1. MnP-type NiSi [No. 62], +0.75% uniaxial strain along [010]: MACE-MPA-0 (machine-learned potential) strain energy 0.121 meV atom⁻¹, applied uniaxial stress (σ > 0 for tension) 0.427 GPa
2. trigonal GaCsPH [No. 156]: SOGGA11-X calculated lowest direct band-gap energy E<sub>dir</sub> 3.796 eV
3. orthorhombic Co<sub>4</sub>WTa [No. 65]: PBEsol (remark: doubtful: the cells may differ in a second way, such as a distortion that only some of them made, so their differences needn't come from the stated change; without LO-TO splitting) ω<sub>max</sub>(Γ) 243 cm-1
4. cubic InHgBr [No. 216]: PBEsol (remark: without LO-TO splitting) ω<sub>max</sub>(Γ) 73 cm-1
5. BN [Fmm2], at 1 GPa: rev-vdW-DF2 (remark: without LO-TO splitting) ω<sub>max</sub>(Γ) 1347 cm-1 [measured: BN (hexagonal, AA' stacking, P63/mmc) at ambient pressure: highest zone-centre phonon 1367 cm⁻¹ (infrared spectroscopy)]
6. monoclinic Al<sub>3</sub>InP<sub>4</sub> [No. 8]: r2SCAN avg. NN distance at the P site (4 neighbors) 2.418 Å
7. tetragonal K<sub>3</sub>H<sub>2</sub>F [No. 139]: TPSS calculated band gap 4.5 eV
8. Na2InGaSe4 [I-42m]: r2SCAN+D3(BJ)-ATM+SOC formation enthalpy -1.0 eV/atom
9. hexagonal NbTi<sub>2</sub>C<sub>2</sub>Si [No. 186]: r2SCAN formation enthalpy -0.9 eV/atom
10. tetragonal Cu<sub>4</sub>ZrMg<sub>2</sub>Ge [No. 123]: r2SCAN formation enthalpy 0.0 eV/atom
11. cubic Sc<sub>6</sub>Y<sub>2</sub>O [No. 225]: PBEsol (remark: doubtful) total EPC strength λ 0.798, electronic mean free path at T = 300 K 1.451 nm
12. monoclinic Al<sub>6</sub>AgCuTi<sub>4</sub> [No. 12]: PBEsol V/N 15 A^3/atom
13. Sc3RuAg2 [P4/mmm], +2% uniaxial strain along [001], other dimensions held: PET-OMat-S (machine-learned potential) strain energy 2.692 meV atom⁻¹, applied uniaxial stress (σ > 0 for tension) 2.193 GPa
14. triclinic Al<sub>5</sub>P<sub>2</sub>Sb<sub>2</sub>As [No. 1]: PBEsol (remark: doubtful) effective mass of electrons 0.32 m₀
15. orthorhombic Li<sub>3</sub>NaRb<sub>2</sub>Cs<sub>2</sub>S<sub>4</sub> [No. 42]: PBEsol reciprocal of the direction-averaged inverse hole effective mass 1.144 m₀, shear modulus (VRH average) 13.58 GPa, VRH Young's modulus 34.17 GPa, ν (Hill average) 0.258, v<sub>L</sub> (polycrystal) 3.526 km s⁻¹
16. trigonal In2GaAlN4 [P3m1], in the unit cell of Sc2GaAlN4: v2-sregTM calculated band gap 0.8 eV
17. orthorhombic NiO [No. 63]: PBEsol+SOC largest local spin magnetic moment μ<sub>spin</sub> 1.217 μ_B, maximum on-site orbital magnetic moment (absolute value) 0.107 μ_B [measured: NiO (Fm-3m): ordered moment 1.81 μB (for Ni, neutron diffraction)]
18. monoclinic CdCu<sub>2</sub>SiSSe<sub>3</sub> [No. 8]: r2SCAN V/N 22 A^3/atom
19. monoclinic Mg<sub>2</sub>Ca<sub>2</sub>Sr<sub>2</sub>Sb<sub>3</sub>As [No. 8]: PBEsol effective mass of electrons 0.27 m₀
20. trigonal Na<sub>2</sub>TeI<sub>6</sub> [No. 162], on the lattice of Ag2TeI6: HSE06+D3 average nearest-neighbor distance ⟨d<sub>NN</sub>⟩ 2.973 Å, avg. NN distance at the Na site (6 neighbors) 3.111 Å
21. rhombohedral RhMo [No. 166]: r2SCAN density of states within about 0.2 eV of the Fermi energy 0.879 states/eV per atom, mean Fermi speed 6.187 10⁵ m/s, ΔE (vs. Pmma phase) 178.5 meV atom⁻¹
22. tetragonal AgBaN<sub>2</sub> [No. 123]: PBEsol stiffness matrix element C13 45.30 GPa, stiffness matrix element C33 91.05 GPa, stiffness matrix element C44 34.26 GPa, ħω_p (directional average) 4.171 eV, bare in-plane plasma frequency ω<sub>p</sub>,ab 4.573 eV, bare c-axis plasma frequency ω<sub>p</sub>,c 3.220 eV
23. MgSiAsP [I212121]: SOGGA effective mass of electrons 0.34 m₀
24. CrB [Cmcm]: r2SCAN distance from boron to the furthest atom in its first coordination sphere 1.770 Å
25. monoclinic Tl<sub>4</sub>SSe [No. 12]: r2SCAN+rVV10 (remark: without LO-TO splitting) ω<sub>max</sub>(Γ) 177 cm-1
26. tetragonal Mn<sub>2</sub>Ta [No. 139]: r2SCAN density of states within about 0.2 eV of the Fermi energy 1.269 states/eV per atom, mean Fermi speed 2.709 10⁵ m/s
27. tetragonal PtSnO<sub>4</sub> [No. 109]: r2SCAN+rVV10 calculated lowest direct band-gap energy E<sub>dir</sub> 1.328 eV
28. orthorhombic CaO<sub>4</sub>Br<sub>2</sub> [No. 68], on the lattice of SrO4Br2: MACE-MPA-0+D3(BJ) (machine-learned potential) lowest zone-center optical phonon frequency (negative if imaginary) 71.99 cm-1
29. tetragonal InAuBaGe<sub>2</sub> [No. 107]: r2SCAN electrical resistivity at 300 K 17 micro-ohm cm
30. tetragonal Sn<sub>3</sub>V [No. 139]: AM05 (remark: doubtful: it includes the strain energy of another functional's geometry) formation enthalpy 0.3 eV/atom
31. tetragonal RhLaAs [No. 109], -0.75% biaxial strain in the (001) plane: r2SCAN (remark: without LO-TO splitting) ω<sub>max</sub>(Γ) 243 cm-1
32. tetragonal Ba<sub>2</sub>K<sub>2</sub>AsP [No. 115]: PBEsol lowest zone-center optical phonon frequency (negative if imaginary) 57.77 cm-1